First-principles data

crystal & symmetry & system & method & remark & result & measured \\
\hline
rhombohedral ZnIrMg$_{2}$O$_{6}$ & R3 & +4.5% shear strain between [11-20] and [0001] & OFR2 & - & DOS near E$_{F}$ (about ±0.2 eV) 0.703 states/eV per atom & - \\
tetragonal RhCr$_{2}$Ta$_{3}$ & P4/mmm & - & MS-PBEl & - & DOS near E$_{F}$ (about ±0.2 eV) 0.594 states/eV per atom & - \\
tetragonal NbHfPb$_{2}$O$_{6}$ & P4/mmm & - & r2SCAN & doubtful & DOS near E$_{F}$ (about ±0.2 eV) 0.424 states/eV per atom & - \\
rhombohedral MoFeF$_{6}$ & R-3 & on the lattice of CuMoF6 & AM05+U & - & DOS near E$_{F}$ (about ±0.2 eV) 1.696 states/eV per atom; degree of spin polarisation around E$_{F}$ 2.19 %; maximum local spin moment 4.132 μ_B & - \\
tetragonal CdIn$_{2}$GeBi$_{4}$ & I-42m & - & PBEsol & - & DOS near E$_{F}$ (about ±0.2 eV) 0.112 states/eV per atom & - \\
D019 Co3Mo & P63/mmc & - & PBEsol & - & DOS near E$_{F}$ (about ±0.2 eV) 0.830 states/eV per atom; degree of spin polarisation around E$_{F}$ -1.52 %; maximum local spin moment 0.309 μ_B & - \\
trigonal Ga$_{2}$Hf$_{4}$GeC & P-3m1 & on the lattice of Ti4Ga2GeC & r2SCAN & - & DOS near E$_{F}$ (about ±0.2 eV) 0.441 states/eV per atom & - \\
rhombohedral Nb$_{2}$CSe$_{2}$ & R-3m & - & r²SCAN+rVV10 & - & DOS near E$_{F}$ (about ±0.2 eV) 0.210 states/eV per atom & - \\
orthorhombic CuPtPTe$_{2}$ & Cmc2$_{1}$ & +1% biaxial strain in the (100) plane & PBEsol & - & DOS near E$_{F}$ (about ±0.2 eV) 0.256 states/eV per atom; strain-induced change in total energy 2.105 meV atom⁻¹; average of the two in-plane principal stresses (tension taken as positive) 1.567 GPa & - \\
rhombohedral In$_{2}$Hf$_{2}$C & R-3m & -1.5% biaxial strain in the (0001) plane & r²SCAN+SOC & - & DOS near E$_{F}$ (about ±0.2 eV) 0.371 states/eV per atom & - \\
rock-salt yttrium monosulphide & Fm-3m & - & AM05 & - & DOS near E$_{F}$ (about ±0.2 eV) 0.432 states/eV per atom; ⟨v$_{F}$⟩ 9.168 10⁵ m/s; G$_{VRH}$ 47.54 GPa; Hill-averaged Young's modulus 123.3 GPa; elastic constant C$_{11}$ 254.9 GPa; elastic constant C$_{12}$ 24.73 GPa & shear modulus = 48.9 GPa (from the elastic constants, on a single crystal), Young's modulus = 125.5 GPa (single crystal, isotropic average of ultrasonic single-crystal elastic constants), C11 = 250 GPa, C12 = 20 GPa \\
tetragonal Ni$_{2}$Co$_{3}$Si$_{5}$ & P4/mmm & - & r2SCAN & - & DOS near E$_{F}$ (about ±0.2 eV) 0.362 states/eV per atom; degree of spin polarisation around E$_{F}$ -41.53 %; maximum local spin moment 0.907 μ_B & - \\
SnHfTeS$_{3}$ & - & 2D form & LDA & - & DOS near E$_{F}$ (about ±0.2 eV) 0.174 states/eV per atom & - \\
tetragonal Pd$_{8}$MoV & P4/m & - & r²SCAN+rVV10 & - & DOS near E$_{F}$ (about ±0.2 eV) 0.818 states/eV per atom & - \\
TiNi4Au & F-43m & at 7.5 GPa & WC & - & DOS near E$_{F}$ (about ±0.2 eV) 0.631 states/eV per atom & - \\
cubic Co$_{2}$Zr & Fd-3m & - & LDA & - & DOS near E$_{F}$ (about ±0.2 eV) 1.225 states/eV per atom & - \\
Hf2TiSe4Te2 & Cm & - & rev-vdW-DF2 & - & DOS near E$_{F}$ (about ±0.2 eV) 0.281 states/eV per atom & - \\
orthorhombic Zn$_{3}$Cu$_{2}$Mn$_{3}$ & Immm & - & PBEsol & - & DOS near E$_{F}$ (about ±0.2 eV) 0.708 states/eV per atom; degree of spin polarisation around E$_{F}$ -10.28 %; maximum local spin moment 3.053 μ_B & - \\
monoclinic AuInAs$_{2}$ & C2/m & +1.6% biaxial strain in the (001) plane & optB88-vdW & - & DOS near E$_{F}$ (about ±0.2 eV) 0.252 states/eV per atom; ⟨v$_{F}$⟩ 8.516 10⁵ m/s & - \\
rhombohedral Sn$_{2}$InCuO$_{6}$ & R3 & - & WC & doubtful: the average over energy may be far from the value at the Fermi level itself, and can even change the other way & DOS near E$_{F}$ (about ±0.2 eV) 0.735 states/eV per atom & - \\
tetragonal PdTi$_{5}$ & P4/mmm & - & vdW-DF3-opt2 & - & DOS near E$_{F}$ (about ±0.2 eV) 1.295 states/eV per atom & - \\
Pt3TeSe3S2 & Cm & -1.5% biaxial strain in the (010) plane & HSE06 & - & DOS near E$_{F}$ (about ±0.2 eV) 0.088 states/eV per atom & - \\
orthorhombic PdPt$_{2}$Ta & Pmmn & - & WC & - & DOS near E$_{F}$ (about ±0.2 eV) 0.430 states/eV per atom & - \\
monoclinic PtZrSe$_{3}$Te & Cm & at 1.5 GPa & LDA & - & DOS near E$_{F}$ (about ±0.2 eV) 0.266 states/eV per atom & - \\